First-principles data

1. K2CeSi3O9 (P6_3/m): HSE06 calculated band gap 4.07 eV
2. Zr2RuRh (P4/mmm): r2SCAN wavelength (dip in reflectance) 470 nm, reflectance (dip in reflectance) 43 %
3. Tl3Pu2TiS6 (C2/m): r2SCAN other spins edge below the valence band top 1.02 eV, other spins edge above the conduction band bottom 0.47 eV
4. Na2Te2O7 (Imma): r2SCAN gap slope with pressure 54.1 meV/GPa, calculated gap slope with log volume -5.97 eV, calculated least direct gap slope with log volume -6.24 eV, hydrostatic bulk modulus 111 GPa
5. Ba2SrCu3F14 (C2/c): HSE06 calculated least direct gap 1.97 eV
6. YAg8Zn4 (I4/mmm): r2SCAN (remark: metallic, and in good metals electrons carry most of the heat) bulk over shear modulus 3.54, longitudinal sound speed 3.91 km/s, transverse sound speed 1.77 km/s, mean sound speed 1.99 km/s, Debye temperature 230 K, minimum lattice thermal conductivity 0.62 W/(m K)
7. CdSb2O6 (P-31m): GW (G0W0 from r²SCAN) calculated band gap 4.05 eV [experiment: optical gap = 3.48 eV (at an unstated temperature, from a diffuse-reflectance Tauc plot, on a powder)]
8. MgIn4S7 (P-3m1): r²SCAN+rVV10 field gradient Vzz (Mg) 0.174 ×10²¹ V/m², field gradient's asymmetry (Mg) 0.00, quadrupole coupling size (Mg) 0.839 MHz, highest NQR line (Mg) 0.252 MHz
9. Ba2Au3Sn6 (P-62m): r2SCAN calculated band gap 0.00 eV
10. BaNiCuGe (R3m): r2SCAN volume 21.4 Å³ per atom
11. Ba7Ir12B12 (R-3m): r2SCAN volume 18.4 Å³ per atom [experiment: volume = 18.03 Å³/atom (diffraction)]
12. La3Ni2Ga4 (C2/m): r2SCAN mean Bader basin volume (La) 23.7 Å³, mean Bader basin volume (Ni) 17.5 Å³, mean Bader basin volume (Ga) 22.4 Å³
13. RbIF2 (R-3m): r²SCAN shifted to the HSE06 gap refractive index at long wavelengths 1.58, electronic permittivity 2.49, refractive index at 589 nm 1.60, birefringence at long wavelengths 0.228, birefringence at 589 nm 0.246, Abbe number 36
14. Na4LiCo3O8 (C2/m): r²SCAN+U distance to the next valence band of its spin 0.09 eV
15. BaHo2CoO5 (Pnma): r²SCAN+U distance to the next valence band of its spin 0.00 eV
16. ZnFe5O8 (I-4m2): r²SCAN+U bulk modulus 181 GPa